Simulation summary

Q: What does DFT-PBE give for AgBiCu3In in P-6m2, #187?
A: The E_f is 0.26 eV atom⁻¹.

Q: What does r²SCAN+rVV10 give for GeO7Sc2Si in Cm, #8 (biaxial ε∥ = +0.8%, (001) plane) (remark: doubtful)?
A: The hole effective mass (harmonic mean over directions) is 2.897 m₀.

Task: estimate the DFT-PBEsol result for Hg2O7Ta2 pyrochlore.
Answer: bulk modulus 169 GPa

Task: estimate the DFT-PBEsol result for GaS2Se2V in P2/m, #10.
Answer: near-Fermi-level density of states (DOS, window half-width ≈ 0.2 eV) 0.519 states/eV per atom, degree of spin polarisation around EF 22.84 % and highest spin magnetic moment among all atomic sites 0.581 μ_B

Q: What does LDA (VWN) give for BAlNP in R3m (+2% biaxial strain in the (0001) plane)?
A: The theoretical Eg is 0.92 eV.

Task: estimate the revTPSS result for O6Pb2RuZr in P4mm, #99 (at 8 GPa).
Answer: theoretical Eg 0.00 eV

Task: estimate the DFT (LDA) result for Ge2MoTi in P-6m2, #187 (biaxial ε∥ = +0.8%, (0001) plane).
Answer: near-Fermi-level density of states (DOS, window half-width ≈ 0.2 eV) 0.595 states/eV per atom, average Fermi velocity 3.615 10⁵ m/s, strain energy Es 1.120 meV/atom and ⟨σ∥⟩ (tension positive) 1.332 GPa

Task: estimate the RPBE+D3 result for rock-salt RbF in Fm-3m (-2% biaxial strain in the (110) plane) (remark: without LO-TO splitting).
Answer: ω_max(Γ) 157 1/cm
In experiments on unstrained RbF (Fm-3m), the highest zone-centre phonon is 156 cm⁻¹ (far-infrared reflection).

Q: What does HSE06@PBE give for H2S in P42nm, #102?
A: The theoretical min. direct gap is 5.758 eV.

Q: What does AM05 give for InO2ScSe in P2/m, #10 (at 15 GPa)?
A: The mean atomic volume is 14.7 Å3/atom.

Q: What does DFT-PBEsol give for CSiSn in P3m1, #156?
A: The near-Fermi-level density of states (DOS, window half-width ≈ 0.4 eV) is 0.282 states/eV per atom.

Task: estimate the DFT (LDA) result for B6N5P in P-6m2, #187 (at 2 GPa).
Answer: theoretical Eg 0.16 eV

Task: estimate the HSE06@PBE result for ordered Ga0.25Al0.75As in P-4m2, #115.
Answer: theoretical Eg 1.99 eV
When Ga0.25Al0.75As (alloy, F-43m) is measured, the band gap is 2.0 eV (300 K, indirect, Schottky barrier photoresponse).

Q: What does DFT-r2SCAN give for VZrC2 in P4/mmm (on the lattice of HfZrC2)?
A: The net magnetization is 0.19 μB per atom.

Task: estimate the SevenNet-0 (machine-learned potential) result for IrNi2Si6 in P-3m1.
Answer: mean atomic volume 14.1 Å3/atom

Task: estimate the HSE06@PBE result for Al2GaN3 in P-3m1, #164 (biaxial ε∥ = +3.6%, (10-10) plane).
Answer: theoretical Eg 3.24 eV
Experiment gives Al2GaN3 (alloy, P63mc) a band gap of 4.87 eV (film, optical transmittance and reflectance).

Task: estimate the DFT-r2SCAN result for Cd2MgTe4Zn in Cm, #8 (shear strain of +3% between the [100] and [010] directions).
Answer: ⟨dNN⟩ 2.735 Å, shortest Zn nearest-neighbour distance 2.654 Å and maximum distance from Zn to its first-shell neighbors 2.711 Å

Task: estimate the DFT-PBEsol result for NaCl-type BrTl (uniaxial strain ∥ [001]: +2.4%, transverse dimensions constant).
Answer: strain energy Es 2.617 meV/atom and uniaxial stress (tension positive) 0.971 GPa

Task: estimate the DFT-PBEsol result for Li7NbO6 in R3, #146 (biaxial ε∥ = -2%, (0001) plane).
Answer: mean atomic volume 8.9 Å3/atom

Q: What does vdW-DF-cx give for Cr3STi3 in Cm, #8?
A: The near-Fermi-level density of states (DOS, window half-width ≈ 0.2 eV) is 0.728 states/eV per atom.

Task: estimate the MACE-MPA-0 (machine-learned potential) result for AsSbSeTe2 in Imm2, #44.
Answer: E_f 0.01 eV atom⁻¹

Task: estimate the PW91 result for CaO6Sn2Sr in P4/mmm, #123.
Answer: electron band mass 0.15 m₀

Task: estimate the rSCAN result for L10 NiZn in P4/mmm, #123 (biaxial ε∥ = -2.4%, (001) plane).
Answer: near-Fermi-level density of states (DOS, window half-width ≈ 0.2 eV) 0.316 states/eV per atom and average Fermi velocity 7.553 10⁵ m/s

Task: estimate the SCAN result for Zr3CN in R-3 (remark: doubtful: it includes the strain energy of another functional's geometry).
Answer: E_f -1.18 eV atom⁻¹

Task: estimate the PBE+U result for Ni2O6TiV in R3, #146.
Answer: mean atomic volume 10.3 Å3/atom

Task: estimate the DFT-PBEsol result for AgW3 in P2/m, #10 (biaxial ε∥ = +3%, (010) plane).
Answer: theoretical Eg 0.00 eV

Task: estimate the revPBE result for ordered Hf0.5Zr0.5O2 in P21/c, #14 (remark: doubtful: it includes the strain energy of another functional's geometry).
Answer: E_f -3.25 eV atom⁻¹

Task: estimate the PBE+D3(BJ) result for ClNa.
Answer: theoretical Eg 5.14 eV
When it is measured, the band gap is 9.0 eV.

Task: estimate the PET-MAD-S 1.6 (machine-learned potential) result for Al2InN3 in Cmc21, #36.
Answer: mean atomic volume 11.9 Å3/atom

Q: What does DFT-PBE give for ordered Sc5Ge1.5Si1.5 in P-62m, #189?
A: The ρ_calc is 3.913 g/cm^3, the ⟨dNN⟩ is 2.756 Å, the unit cell dimension a is 7.925 Å, the lattice parameter c is 5.865 Å and the mean radius of the first coordination shell around the scandium site is 3.020 Å.

Task: estimate the AM05+SOC result for INaSiSr2 in P4mm, #99 (shear strain of +6.75% between the [100] and [001] directions).
Answer: theoretical Eg 0.00 eV

Task: estimate the DFT-PBEsol result for HLiO6V2 in R3, #146 (remark: doubtful: it includes the strain energy of another functional's geometry).
Answer: E_f -1.99 eV atom⁻¹